{"compound": "TaNb2C3", "space_group": "Cm, no. 8", "method": "DFT-r2SCAN", "volume [Å³/atom]": 11}
{"compound": "LaNiGa", "space_group": "P2_1/c, no. 14", "method": "DFT-PBE", "volume [Å³/atom]": 21, "observed": "volume = 20.64 Å³/atom (diffraction)"}